TiTe2, sheet by hybrid DFT (HSE06) → theoretical energy gap 0.00 eV
CuAu-I ordered GaInAs2 (space group P-4m2), at 1.5 GPa by DFT (LDA) → frequency of the lowest Γ-point optical mode (negative values denote imaginary frequencies) 52.24 cm-1
CuAgCo₂ (space group #187) by WC → magnetization M 0.86 Bohr magnetons per atom
Ga₂CdO₄ (space group #160), +4.5% shear strain between [1-100] and [0001] by HSE06@PBE → theoretical energy gap 2.99 eV [observed: unstrained Ga2CdO4 (Fd-3m): band gap = 3.5 eV (powder, diffuse reflectance)]
marcasite FeTe2 (space group Pnnm) by DFT (PBEsol) → bulk modulus K 111 GPa
Ru2Cu3 (space group R-3m) by DFT (PBE) → density of states within about 0.2 eV of the Fermi energy 0.764 states/eV per atom
TiHfO₄ (space group #119) by GW (G₀W₀@PBE) → theoretical smallest direct gap 4.147 eV
γ-ZrH by DFT (PBE) → density of states within about 0.2 eV of the Fermi energy 0.543 states/eV per atom, average band velocity magnitude at E_F 3.533 10⁵ m/s